Computed values

compound, space group, case, experimental value, theory, remark, result
rhombohedral As2BGa, "R3m, no. 160", +1.5% isotropic strain within the (0001) plane, -, PET-OMAD-S (machine-learned potential), -, "energy relative to the unstrained cell 4.348 meV/atom; mean in-plane stress, positive in tension 2.559 GPa"
monoclinic O8P2Zn3, "C2/c, no. 15", uniaxial strain ε = +1.6% along [010], -, DFT-PBE, -, "energy relative to the unstrained cell 0.618 meV/atom; uniaxial stress, positive in tension 0.989 GPa"
rhombohedral O3SnZn, "R32, no. 155", -, -, DFT-PBE, -, lowest optical phonon at the zone centre (negative if imaginary) 84.94 cm⁻¹
monoclinic Co3GeNb3Si2Sn, "Pm, no. 6", uniaxial strain ε = +1% along [100], -, rev-vdW-DF2, "doubtful: the cells may differ in a second way, such as a distortion that only some of them made, so their differences needn't come from the stated change", density of states within about 0.2 eV of the Fermi level 0.899 states/eV per atom
NbAlN2, P-3m1, -, -, DFT (LDA), -, calculated band gap 0.0 eV
tetragonal Al3As2Sb, "I-4m2, no. 119", -, -, r²SCAN+D3(BJ), -, calculated band gap 1.5 eV
trigonal As2Ga2InP, "P3m1, no. 156", -, -, DFT-PBE, -, energy of formation -0.3 eV per atom
trigonal Se7TeW4, "P3m1, no. 156", -, -, rev-vdW-DF2, -, calculated band gap 0.7 eV
trigonal AlN3Sc2, "P-3m1, no. 164", -, -, MACE-MPA-0 (machine-learned potential), -, shear modulus (Hill average) 142.6 GPa; Young's modulus (Hill average) 350.1 GPa; elastic constant C11 421.9 GPa; elastic constant C12 131.4 GPa; elastic constant C13 86.74 GPa; elastic constant C33 471.2 GPa
MgMnRu3O8, P63mc, -, -, PBE+U, -, volume 12 Å³ per atom
monoclinic Al3As5Ga3Sb, "Cm, no. 8", -1% isotropic strain within the (001) plane, -, DFT (r2SCAN), -, calculated smallest direct gap 0.959 eV
AlTiNbO6, P42nm, -, -, DFT-PBEsol, -, volume 10 Å³ per atom
trigonal CGa2S, "P3m1, no. 156", +1% isotropic strain within the (0001) plane, -, PET-OMAD-S (machine-learned potential), -, volume 16 Å³ per atom
AlB2-type B2Y, "P6/mmm, no. 191", -, "a = 3.298, c = 3.843 Å (hexagonal), density 5.07 g/cm³ (AlB2 type, X-ray density)", DFT-PBEsol, -, lattice constant a 3.272 Å; lattice constant c 3.819 Å; density 5.184 g/cm³; mean distance to the nearest neighbour 2.155 Å
orthorhombic Ge4NbTi, "F222, no. 22", under an applied pressure of 10 GPa, -, DFT-PBEsol, -, density of states within about 0.2 eV of the Fermi level 0.290 states/eV per atom
orthorhombic AsCaCdI, "Pmm2, no. 25", under an applied pressure of 1 GPa, -, AM05, doubtful, hole mass (harmonic mean over directions) 1.863 m_e
Ni2AuSn, Fm-3m, -, -, optB88-vdW, -, density of states within about 0.2 eV of the Fermi level 0.567 states/eV per atom; mean Fermi velocity 6.251 10⁵ m/s
NiAs-type MnSb, "P6_3/mmc, no. 194", without spin polarization, -, AM05, -, calculated band gap 0.0 eV
orthorhombic Ag2Cu7NiPt2, "Pmmm, no. 47", -, -, SevenNet-0 (machine-learned potential), -, shear modulus (Hill average) 41.27 GPa; Young's modulus (Hill average) 113.1 GPa; Poisson's ratio (Hill average) 0.370; longitudinal speed of sound in a polycrystal 4.166 km/s; transverse speed of sound in a polycrystal 1.893 km/s; elastic Debye temperature 268.0 K
rhombohedral Mg6S4SeTe, "R3, no. 146", -, -, HSE06@PBE, -, calculated smallest direct gap 3.560 eV
naquite (FeSi), -, "(111) biaxial strain, ε∥ = +2%, ε⊥ = 0", "unstrained FeSi (P213): smallest direct gap 0.08 eV (single crystal, 4.2 K, infrared reflectivity and THz spectroscopy)", GW (G0W0@PBE), "doubtful: the step to a band edge, which was taken from another method's bands, may not hold here", calculated smallest direct gap 0.295 eV
orthorhombic AuClTe2, "Cmcm, no. 63", uniaxial strain ε = +1% along [100], -, r²SCAN+D3(BJ), -, "energy relative to the unstrained cell 0.704 meV/atom; uniaxial stress, positive in tension 0.865 GPa"
KLaRuO4, I4mm, -, -, DFT-PBEsol, -, energy of formation -2.0 eV per atom
orthorhombic HfO6Pb2Sn, "Pmm2, no. 25", -, -, WC, -, calculated smallest direct gap 2.357 eV
hexagonal AlGaIn2O6, "P-6m2, no. 187", -, -, SevenNet-l3i5 (machine-learned potential), without LO-TO splitting, top optical phonon 678 cm⁻¹
hexagonal close-packed Os, -, +2% isotropic strain within the (11-20) plane, unstrained Os (P63/mmc): volume 13.98 Å³/atom (diffraction), SevenNet-l3i5 (machine-learned potential), -, volume 15 Å³ per atom
rhombohedral K2NbO6Ta, "R3m, no. 160", -, -, TPSS, doubtful: it includes the strain energy of another functional's geometry, energy of formation -2.6 eV per atom
trigonal MoN3Zr2, "P-3m1, no. 164", uniaxial strain ε = -1.6% along [0001], -, PET-OMat-S (machine-learned potential), -, "energy relative to the unstrained cell 2.462 meV/atom; uniaxial stress, positive in tension -4.587 GPa"
CuAuO2, P-3m1, -, -, DFT-PBEsol, -, volume 11 Å³ per atom
Tl2MgZnH6, Fm-3m, -, -, DFT-PBEsol, -, hole mass (harmonic mean over directions) 0.486 m_e
antifluorite Mg2Sn, Fm-3m, -, "highest zone-centre phonon 221 cm⁻¹ (antifluorite, ceramic, 300 K, Raman spectroscopy)", DFT (r2SCAN), without LO-TO splitting, top optical phonon 228 cm⁻¹
rhombohedral GeNi4Si3, "R3, no. 146", -1% isotropic strain within the (0001) plane, -, DFT-PBE, -, "density of states within about 0.2 eV of the Fermi level 0.369 states/eV per atom; energy relative to the unstrained cell 1.925 meV/atom; mean in-plane stress, positive in tension -2.439 GPa"